Calculated properties

r2SCAN gives BCaIr in P2$_1$3 a ΔH$_f$ of -0.53 eV/atom.
r2SCAN gives LaYbInH2 in I4mm a ΔH$_f$ of -0.70 eV/atom.
r2SCAN gives H$_2$Mg$_2$Rh in I4/mmm a ΔH$_f$ of -0.37 eV/atom.
r2SCAN gives CaHMnP in P4/nmm a ΔH$_f$ of -0.91 eV/atom.
r2SCAN+rVV10 gives TiS in P-6m2 a ΔH$_f$ of -1.70 eV/atom. When TiS (P63/mmc) is measured, the formation enthalpy is -65 kcal/mol (298 K).
r2SCAN predicts that AsLi$_2$RbS$_4$ in I$\bar{4}$2m has a ΔH$_f$ of -0.99 eV/atom.
r2SCAN predicts that MoNiZn in F$\bar{4}$3m has a ΔH$_f$ of 0.19 eV/atom.
r2SCAN gives Li2MgBr4 in Pmn21 a ΔH$_f$ of -1.70 eV/atom.
r2SCAN predicts that Cl$_2$O$_5$Sc$_2$Sr$_3$ in I4/mmm has a ΔH$_f$ of -3.37 eV/atom.
r2SCAN predicts that Ba2NiPdH5 in I4mm has a ΔH$_f$ of -0.46 eV/atom.
vdW-DF3-opt2 gives potassium amide in P2$_1$/m a ΔH$_f$ of -0.41 eV/atom. When it is measured, the formation enthalpy is -28.25 kcal/mol (298 K).
r2SCAN predicts that Nd$_2$O$_5$Se$_2$Ti$_2$ in C2/m has a ΔH$_f$ of -3.00 eV/atom.
r2SCAN+rVV10 predicts that I$_2$LaO$_2$Sb in Cm has a ΔH$_f$ of -2.03 eV/atom.
r2SCAN predicts that yttrium dititanate in P2$_1$ has a ΔH$_f$ of -3.65 eV/atom. In the lab, Y2Ti2O7 (Fd-3m) shows a formation enthalpy of -3874 kJ/mol (298 K).
PBE predicts that HfTiZr$_2$ in P$\bar{6}$m2 has a ΔH$_f$ of 0.04 eV/atom.
r2SCAN+rVV10 predicts that BrCdNO$_3$ in P2$_1$ has a ΔH$_f$ of -0.70 eV/atom.
r2SCAN gives La2PdIn8 in P4/mmm a ΔH$_f$ of -0.58 eV/atom.
r2SCAN gives La$_4$PtZn in Pmn2$_1$ a ΔH$_f$ of -0.55 eV/atom.
r2SCAN+rVV10 gives PdYb in P2$_1$3 a ΔH$_f$ of -0.70 eV/atom. As measured, PdYb (Pm-3m) has a formation enthalpy of -132 kJ/mol (Knudsen effusion mass loss and mass spectrometry).
r2SCAN+rVV10 gives CdIn2Te3Se in P1 a ΔH$_f$ of -0.53 eV/atom.
r2SCAN gives B$_{10}$C$_2$KNa in I4/m a ΔH$_f$ of -0.18 eV/atom.
PBE gives B$_4$MgOs in Cmmm a ΔH$_f$ of -0.14 eV/atom.
r2SCAN predicts that Cu$_2$Ge$_2$Lu in I4/mmm has a ΔH$_f$ of -0.46 eV/atom.
r2SCAN predicts that MgCdS2 in P3m1 has a ΔH$_f$ of -1.23 eV/atom.
r2SCAN gives Na3LuSb2F12 in P3 a ΔH$_f$ of -3.06 eV/atom.
r2SCAN+rVV10 predicts that BrNNa$_2$O$_3$ in Pnma has a ΔH$_f$ of -1.24 eV/atom.
r2SCAN predicts that K2PdC2 in Immm has a ΔH$_f$ of -0.01 eV/atom.
r2SCAN+rVV10 predicts that Fr2LiVO4 in Cmc21 has a ΔH$_f$ of -2.45 eV/atom.
r2SCAN predicts that PtCu2Be3 in R3m has a ΔH$_f$ of -0.30 eV/atom.
r2SCAN predicts that ZnInO(BO3) in C2/m has a ΔH$_f$ of -1.99 eV/atom.
r2SCAN gives LaYB4C4 in P4/m a ΔH$_f$ of -0.51 eV/atom.
r2SCAN+rVV10 gives In$_4$S$_4$SeZn in R3m a ΔH$_f$ of -0.67 eV/atom.